Simulation summary

TaHfC2 (10-10) surface (R-3m), thickness t = 5.5 Å by DFT-PBEsol => electron work function 4.23 eV
ZnCuAgPt, (110)-cut slab, film thickness ~9 Å, plane indexed on the ordered lattice, Cd replacing the outermost Ag atoms by DFT-PBEsol => electron work function 4.71 eV
tantalum(IV) telluride (TaTe2) (P63/mmc), nanosheet, thickness of 4 layers by PBE+D3(BJ) (remark: doubtful) => electron work function 5.00 eV
CrZrHfN3 (110) surface (I4mm), thickness t = 9.0 Å by DFT-PBE => electron work function 2.64 eV
L12 Ni3Fe (Pm-3m), (111) surface, 4.0 Å film by DFT (LDA) => electron work function 5.04 eV
C14 Fe2Nb (10-10) surface, thickness t = 4.1 Å by DFT (LDA) => electron work function 4.10 eV
HfSTe, bismuth at the tellurium position in a sheet, 14.3% Bi doping by DFT (LDA) (remark: doubtful) => electron work function 5.12 eV
TiNbO4, (100) film, about 13 Å thick ({110} on the underlying tetragonal axes), with S for the outermost O by HSEsol (remark: doubtful: this k-mesh is coarse for a metal) => electron work function 5.53 eV
palladium diselenide (PdSe2) (Pa-3), (010)-oriented surface, thickness t = 9.4 Å by DFT (LDA) => electron work function 4.96 eV; vs measured: PdSe2 (puckered pentagonal layered, Pbca): work function 4.88 eV (film, 20 layers, Kelvin probe force microscopy)
nickel hexathiohypodiphosphate (NiPS3), nanosheet by DFT-PBE (remark: not the ground state; doubtful) => electron work function 5.27 eV
In2AlP2Sb (P-3m1), (11-20) surface, 7.6 Å film by DFT-PBEsol => electron work function 5.05 eV
FeAgAs (001) surface (P4/nmm), thickness t = 18.3 Å by DFT (LDA) (remark: doubtful) => electron work function 3.93 eV
Bi2Sb2Se3Te3, bromine at the tellurium position (site 2 of 3) in a sheet, substitution level 1/6 by DFT-PBE (remark: doubtful) => electron work function 4.53 eV
1T-TiTe2 (P-3m1), sheet, 2 layers by r2SCAN+D3(BJ)-ATM => electron work function 4.99 eV; vs measured: TiTe2 (1T-CdI2 type, P-3m1): work function 5.5 eV ((001) face, very-low-energy electron diffraction)
WC-type vanadium(III) nitride (11-20) surface (P-6m2), thickness t = 8.1 Å by DFT-PBE => electron work function 4.07 eV; vs measured: VN (Fm-3m): work function 3.56 eV
BiNiP (100) surface (Pca21), thickness t = 12.0 Å by DFT-r2SCAN => electron work function 4.24 eV
Ag2NiSn (Pmn21), (100) surface, 6.8 Å film by DFT-PBEsol => electron work function 4.68 eV
W3Ge2Si4 (001) surface (C2/m), thickness t = 9.0 Å by rSCAN => electron work function 4.18 eV
BiSbSe2Te, iodine at the tellurium position in a sheet, substitution level 1/7 by DFT-PBEsol (remark: doubtful) => electron work function 4.51 eV
Rh, (111) film, about 11 Å thick, with Ir for the outermost Rh by DFT (LDA) => electron work function 5.92 eV
PbSiC2 (11-20) surface (P3m1), thickness t = 5.1 Å by DFT-PBE (remark: doubtful) => electron work function 4.75 eV
Ga4YLi (11-20) surface (P-6m2), thickness t = 4.4 Å by DFT-PBE => electron work function 4.03 eV
RuTiGe (001) surface (P4/nmm), thickness t = 12.1 Å by DFT-PBEsol => electron work function 3.91 eV
Cu3Ni (Pm-3m), (111) surface, 8.2 Å film by DFT-PBE => electron work function 4.86 eV